First-principles data

LiAgFeTe2 [#12] | DFT (PBEsol) (remark: not the ground state) | Fe-site bond length averaged over the 6 nearest neighbours: 2.678 angstrom
Li2BiAsF12 [#2] | DFT (PBE) | calculated smallest valence-to-conduction band gap at the same k-point: 2.835 eV
Cu3TaSe2S2 [#35], under biaxial strain of -1% in the (001) plane | DFT (PBEsol) | cell length a: 7.596 angstrom | unit-cell parameter b: 7.855 angstrom | c-axis length: 5.535 angstrom | D_calc: 5.970 g/cm^3 | average nearest-neighbor distance: 2.338 angstrom | minimum first-shell distance around Se: 2.438 angstrom
ScSbSeTe2, 2D sheet, uniaxial ε = -1% along the shortest lattice translation | RPBE (remark: doubtful: the k-points may have missed a band edge, or a crossing of bands) | ionization potential (IP): 5.63 eV
ordered Ge0.5Si0.5O2 [#8] | DFT (PBE) | atomic volume: 19.1 Å^3/atom
CoSnH3 [#63], ε_[001] = +1.5%, uniaxial | PBE+D3(BJ) | maximum first-shell H–neighbour separation r_max: 1.618 angstrom | average strain perpendicular to the loading direction: -0.221 %
Zr4Hf4CN7 [#38], at 5 gigapascals | DFT (PBE) | calculated E_gap: 0.00 eV
In6P2AsSb3 [#25] | r2SCAN meta-GGA (remark: doubtful: so small a gap may close between the k-points) | calculated E_gap: 0.05 eV
Ge4S2SeTe [#6], under biaxial strain of -1% in the (001) plane | DFT-LDA | hole effective mass m_h* harmonically averaged over directions: 0.530 m_0
TaSbV2O10 [#6] | CHGNet 0.3.0 (machine-learned potential) (remark: without LO-TO splitting) | highest Γ-point phonon frequency: 851 1/cm
ordered RuGe0.25Si0.75 [#146], under biaxial strain of +1% in the (0001) plane | DFT (PBEsol) | atomic volume: 13.4 Å^3/atom
rutile hafnium oxide, ε_[100] = -1%, uniaxial | CHGNet 0.3.0 (machine-learned potential) | atomic volume: 12.7 Å^3/atom; vs experiment: unstrained HfO2 (P21/c): volume = 11.53 Å³/atom (diffraction)
NiAs-type titanium monosulfide, ε_[0001] = -0.8%, uniaxial | DFT (PBEsol) | DOS near E_F (about ±0.2 eV): 0.582 states/eV per atom | strain energy: 0.929 meV atom⁻¹ | uniaxial tensile stress (negative in compression): -2.029 GPa
ordered Cd0.5Zn0.5O [#156] | SevenNet-l3i5 (machine-learned potential) | atomic volume: 14.7 Å^3/atom
NaAgCl2 [P4/mmm] | DFT (PBEsol) | calculated smallest valence-to-conduction band gap at the same k-point: 3.287 eV
GdDy2NbO7 [#63] | PBE+U | ΔE_f: -3.74 eV atom⁻¹